Simulation summary

compound & space group & case & method & remark & result & expt. \\
\hline
Ta & Im-3m & - & PBE & - & electronic DOS g(EF) 1.310 states/eV per atom; average band velocity magnitude at EF 6.081 10⁵ m/s & - \\
ZrNbN2 & No. 156 & +2.25% shear strain between [1-100] and [0001] & r2SCAN & - & electronic DOS g(EF) 0.747 states/eV per atom; average band velocity magnitude at EF 2.823 10⁵ m/s & - \\
GaB3As4 & No. 156 & - & LDA & - & electronic DOS g(EF) 0.107 states/eV per atom & - \\
SrHfBi2Sb4 & P4/mmm & at 2 GPa & LDA (VWN) & doubtful: the k-mesh, or the interpolation on it, may be too coarse & electronic DOS g(EF) 0.730 states/eV per atom & - \\
SiTi & No. 225 & -1.5% biaxial strain in the (001) plane, other dimensions held & PBEsol & - & electronic DOS g(EF) 0.280 states/eV per atom; average band velocity magnitude at EF 3.213 10⁵ m/s; avg. in-plane stress (+ = tension) -5.168 GPa & - \\
L12 PtNi3 & No. 221 & - & PBEsol & - & electronic DOS g(EF) 1.720 states/eV per atom; average band velocity magnitude at EF 2.256 10⁵ m/s; spin polarisation of the electronic states near the Fermi level -67.60 %; maximum local spin moment 0.724 μB & - \\
Pb2TiVO6 & No. 25 & - & LDA & - & electronic DOS g(EF) 0.288 states/eV per atom & - \\
Mn2AsBr & No. 156 & at 3 GPa & rVV10 & - & electronic DOS g(EF) 0.577 states/eV per atom; average band velocity magnitude at EF 1.761 10⁵ m/s; maximum local spin moment 3.205 μB & - \\
GaAlNP & No. 25 & +0.5% uniaxial strain along [100] & LDA & - & electronic DOS g(EF) 0.027 states/eV per atom & - \\
gamma-TiCu & P4/nmm & - & PBEsol & - & electronic DOS g(EF) 0.603 states/eV per atom; average band velocity magnitude at EF 3.789 10⁵ m/s & - \\
cubic perovskite SrNbO3 & No. 221 & +1.2% biaxial strain in the (001) plane & WC & doubtful: the k-mesh, or the interpolation on it, may be too coarse & electronic DOS g(EF) 0.256 states/eV per atom & - \\
Sr2ZrRuO6 & No. 123 & started as P4/mmm & PW91 & - & electronic DOS g(EF) 0.437 states/eV per atom & - \\
BiO2 & Fm-3m & - & PBE & - & electronic DOS g(EF) 0.774 states/eV per atom; average band velocity magnitude at EF 2.590 10⁵ m/s & - \\
HfZrCN & P-6m2 & -3% biaxial strain in the (0001) plane, other dimensions held & PBEsol & - & electronic DOS g(EF) 0.249 states/eV per atom & - \\
Pb2TiRuO6 & No. 225 & - & PBE & - & electronic DOS g(EF) 0.248 states/eV per atom; spin polarisation of the electronic states near the Fermi level -99.13 %; maximum local spin moment 1.056 μB & - \\
TiTa & No. 65 & -2.4% uniaxial strain along [100], other dimensions held & r2SCAN & - & electronic DOS g(EF) 1.607 states/eV per atom; average band velocity magnitude at EF 3.833 10⁵ m/s; strain energy 6.355 meV atom⁻¹; applied uniaxial stress (σ > 0 for tension) -4.977 GPa & - \\
Ru3PtRh2 & P3m1 & -1% biaxial strain in the (0001) plane & LDA & - & electronic DOS g(EF) 1.160 states/eV per atom; avg. in-plane stress (+ = tension) -6.782 GPa & - \\
Ca2HfVO6 & P4/mmm & - & PBEsol & - & electronic DOS g(EF) 0.303 states/eV per atom; spin polarisation of the electronic states near the Fermi level 81.98 % & - \\
RhSn & No. 194 & - & PBEsol+SOC & - & electronic DOS g(EF) 0.370 states/eV per atom; average band velocity magnitude at EF 7.680 10⁵ m/s & - \\
PtNiSi2 & No. 26 & -1% uniaxial strain along [010] & r2SCAN+rVV10 & - & electronic DOS g(EF) 0.217 states/eV per atom & - \\
Pb2HfNbO6 & No. 160 & at 9 GPa & PBEsol & - & electronic DOS g(EF) 0.387 states/eV per atom; enthalpy with the P4/mmm phase taken as zero 5.05 meV atom⁻¹ & - \\
PdNiSi2 & No. 31 & - & LDA & - & electronic DOS g(EF) 0.296 states/eV per atom & - \\
NbMoSe3S & No. 156 & - & GFN1-xTB (tight binding) & - & electronic DOS g(EF) 0.930 states/eV per atom & - \\
niobium nitride & No. 225 & - & PBEsol & - & electronic DOS g(EF) 0.466 states/eV per atom; polycrystalline shear modulus in the Voigt-Reuss-Hill approximation 149.3 GPa; Young's modulus E in the Hill approximation 390.0 GPa; c11 728.6 GPa; c12 139.5 GPa; c44 91.19 GPa & shear modulus = 165 GPa (Voigt average of elastic constants measured by neutron scattering), Young's modulus = 360 GPa (cubic, 298 K), C11 = 608 GPa (295 K, neutron scattering), C12 = 134 GPa (295 K, neutron scattering), C44 = 117 GPa (295 K, neutron scattering) \\